BiAgP<sub>2</sub>S<sub>6</sub> (P-1, #2) | HSE06 hybrid DFT (remark: it relaxed far from the starting structure) | V/N 24.4 Å³/atom [observed: volume = 21.67 Å³/atom (293 K, diffraction)]
NaCrSi2O6 (C2/c) | r2SCAN+D4 | V/N 10.4 Å³/atom [observed: volume = 10.50 Å³/atom (297 K, diffraction)]